DFT results

Task: estimate the r2SCAN+rVV10 result for AsSbSeTe2 in R3m (remark: doubtful: it includes the strain energy of another functional's geometry).
Answer: E_form -0.1 eV per atom

Task: estimate the r2SCAN result for PtNi3Al4 in Im-3m.
Answer: E_form -0.7 eV per atom

Q: What does evGW@r2SCAN give for AlGa3S4I4 in Cm?
A: The calculated VBM–CBM gap is 3.5 eV.

Task: estimate the r2SCAN result for germanium telluride in Pm-3m.
Answer: mean density of states in a window of roughly ±0.2 eV centred on E_F 0.607 states/eV per atom and average electron speed at the Fermi level 9.725 10⁵ m/s

Task: estimate the SevenNet-l3i5 (machine-learned potential) result for AgNi7 in R-3m.
Answer: elastic constant C44 44.45 GPa, Poisson's ratio from the Hill-averaged bulk and shear moduli 0.346, longitudinal acoustic velocity (polycrystalline average) 5.336 km/s, polycrystalline transverse sound velocity 2.589 km/s and Debye temperature from elastic wave velocities 380.4 K

Task: estimate the rSCAN result for beta-molybdenum digermanide in I4/mmm (+1.6% uniaxial strain along [110], other dimensions held).
Answer: mean density of states in a window of roughly ±0.2 eV centred on E_F 0.158 states/eV per atom and average electron speed at the Fermi level 4.046 10⁵ m/s

Q: What does r2SCAN give for 1T-hafnium disulfide (-2% uniaxial strain along [0001])?
A: The m_h* (harmonic average over directions) is 0.770 m₀.

Task: estimate the HSE06 result for Cu2FeSiS4 in Pmn21 (spins parallel).
Answer: highest spin magnetic moment among all atomic sites 3.449 μ_B
Experiment gives Cu2FeSiS4 (Pmn21) an ordered moment of 2.9 μB (for Fe, 2 K, neutron powder diffraction).

Task: estimate the EAM (force field) result for Cu4Ag5 in I4/mmm.
Answer: Hill-averaged shear modulus G_H 35.22 GPa, Hill-averaged Young's modulus 96.12 GPa, elastic constant C11 178.7 GPa, elastic constant C12 70.19 GPa, elastic constant C13 105.3 GPa and elastic constant C33 144.3 GPa

Q: What does SevenNet-0 (machine-learned potential) give for bismuth niobate in P2/c?
A: The cell volume per atom is 14 Å^3/atom.
Experiment gives BiNbO4 (P-1) a volume of 13.55 Å³/atom (diffraction).

Task: estimate the r2SCAN result for GaAl4B3P8 in Cm.
Answer: length of lattice vector a 12.69 Å, cell parameter along the b axis 7.260 Å, c 6.254 Å, ρ 2.794 g/cm^3, mean distance to the closest neighbouring atom 2.123 Å and conventional unit-cell parameter β 109.1 degrees

Task: estimate the rVV10 result for Ti2ZrSe2Te4 in P3m1 (+1.6% biaxial strain in the (0001) plane, other dimensions held).
Answer: mean density of states in a window of roughly ±0.2 eV centred on E_F 0.743 states/eV per atom, energy difference ΔE with respect to the unstrained lattice 4.783 meV atom⁻¹ and average in-plane stress (tensile positive) 1.597 GPa

Task: estimate the r2SCAN result for palladosilicide (palladium silicide) (-2% biaxial strain in the (11-20) plane).
Answer: cell volume per atom 14 Å^3/atom
As measured, unstrained Pd2Si (P-62m) has a volume of 13.94 Å³/atom (diffraction).

Q: What does r2SCAN give for ordered NiGe0.5Si0.5 in Pmc21?
A: The length of lattice vector a is 3.377 Å, the cell parameter along the b axis is 5.707 Å, the c is 5.229 Å, the ρ is 7.188 g/cm^3, the mean distance to the closest neighbouring atom is 2.292 Å and the shortest Ni nearest-neighbour distance is 2.268 Å.

Q: What does PBEsol give for CrPt6Sn in P4/mmm?
A: The magnetic moment is 0.4 μB per atom.

Q: What does PET-OMat-S (machine-learned potential) give for GaIn4AsSb4 in R3m?
A: The cell volume per atom is 34 Å^3/atom.